Simulation summary

Within GGA-PBEsol, monoclinic WMnPb2O6 (C2/m, no. 12) (magnetic ordering: 120° spiral) is found to have a largest spin moment on one atom of 4.329 μB and an energy relative to the parallel start of -27.65 meV per Mn atom.
monoclinic ordered PbS0.5Te0.5 (P2/m, no. 10) was studied in HSE, where its energy relative to the C2/m order equals 50.70 meV/atom.
Within PET-OMAD-S (machine-learned potential), tetragonal Al2ZnW (I-4m2, no. 119) is found to have a lowest optical phonon at the zone centre (negative if imaginary) of 143.0 cm⁻¹.
Pd6AuCu (P4/mmm) was studied in WC (remark: doubtful), where its density of states within about 0.2 eV of the Fermi level equals 1.059 states/eV per atom.
CdMnSe2 (Cm) (-1.6% biaxial strain in the (001) plane) was studied in mBJ, where its electron effective mass equals 0.28 m_e.
Within HSE06+BSE, monoclinic Ta2SrSb2O11 (Cm, no. 8) is found to have a binding energy of the lowest direct exciton of 0.724 eV, an energy of the lowest bright exciton of 3.102 eV and a refractive index at 589 nm with excitons of 2.079.
Within r²SCAN, orthorhombic Rh5Hf (Cmmm, no. 65) (under biaxial strain of -1.5% in the (100) plane) is found to have a density of states within about 0.2 eV of the Fermi level of 1.058 states/eV per atom and a mean in-plane stress, positive in tension of -5.808 GPa.
MnIr4Al5 (P4/mmm) was studied in SevenNet-0 (machine-learned potential), where its elastic constant C44 equals 41.00 GPa, its Poisson's ratio (Hill average) equals 0.408, its longitudinal speed of sound in a polycrystal equals 4.047 km/s, its transverse speed of sound in a polycrystal equals 1.599 km/s and its elastic Debye temperature equals 225.8 K.
Within DD-RSH-CAM, C4H5NO4Te (P-1) is found to have a theoretical band gap of 4.08 eV.
Within r²SCAN, tetragonal MnYbSb2 (P4/nmm, no. 129) (parallel magnetic moments) (remark: 4f moments left out) is found to have a magnetic moment of 1.04 μB/atom.
Within optPBE-vdW, hexagonal SnInCu6 (P-6m2, no. 187) (under biaxial strain of +1.5% in the (0001) plane) is found to have a density of states within about 0.2 eV of the Fermi level of 0.317 states/eV per atom, an energy relative to the unstrained cell of 2.523 meV/atom and a mean in-plane stress, positive in tension of 1.847 GPa.
Within r²SCAN, trigonal W7Hf2 (P-3m1, no. 164) is found to have a theoretical band gap of 0.00 eV.
Within PET-MAD-S 1.6 (machine-learned potential), SrW2O6 (C2/m) is found to have a shear modulus (Hill average) of 49.36 GPa, a Young's modulus (Hill average) of 129.1 GPa, a Poisson's ratio (Hill average) of 0.308, a longitudinal speed of sound in a polycrystal of 4.942 km/s, a transverse speed of sound in a polycrystal of 2.604 km/s and an elastic Debye temperature of 359.9 K.
triclinic GaAlCs2C4O12 (P-1, no. 2) was studied in r²SCAN, where its longest distance from Cs to its first shell of neighbours equals 3.083 Å.
Within r²SCAN, tetragonal LiNi5P (P4/mmm, no. 123) is found to have a magnetic moment of 0.16 μB/atom.
Within r²SCAN, monoclinic Cd2MgTe3 (Cc, no. 9) is found to have a hole mass (harmonic mean over directions) of 0.302 m_e.
Hf4NbS8Te2 (P3m1) was studied in r2SCAN+rVV10, where its volume equals 23.3 Å³/atom.
monoclinic SiS2 (P21/c, no. 14) (at the lattice parameters of GeS2) was studied in SOGGA, where its theoretical smallest direct gap equals 2.674 eV.
triclinic SnZnCuAgSe4 (P1, no. 1) was studied in HSE, where its density equals 5.579 g/cm³, its mean distance to the nearest neighbour equals 2.491 Å, its lattice constant a equals 7.086 Å, its lattice constant b equals 7.100 Å and its lattice constant c equals 13.21 Å.
triclinic Ti4CaSrO10 (P1, no. 1) was studied in r²SCAN, where its density equals 3.820 g/cm³, its mean distance to the nearest neighbour equals 1.888 Å, its lattice constant a equals 5.664 Å, its lattice constant b equals 5.739 Å, its lattice constant c equals 7.309 Å and its mean distance from the Ti site to its first shell of neighbours equals 1.909 Å.
Within TPSS, omega-phase Ti (under uniaxial strain of +1% in the [0001] direction) is found to have a volume of 16.8 Å³/atom. In experiments on unstrained Ti (P63/mmc), the volume is 17.66 Å³/atom (diffraction).
Within r²SCAN, hexagonal Al2Cu3Sr (P6/mmm, no. 191) is found to have a density of states within about 0.2 eV of the Fermi level of 0.514 states/eV per atom.
Within r²SCAN, monoclinic Ir2W (C2/m, no. 12) is found to have a mean distance from the W site to its 12 nearest neighbours of 2.741 Å.
tetragonal TaLaO4 (I41/a, no. 88) (at p = 20 GPa) was studied in GGA-PBEsol, where its electron effective mass equals 1.69 m_e.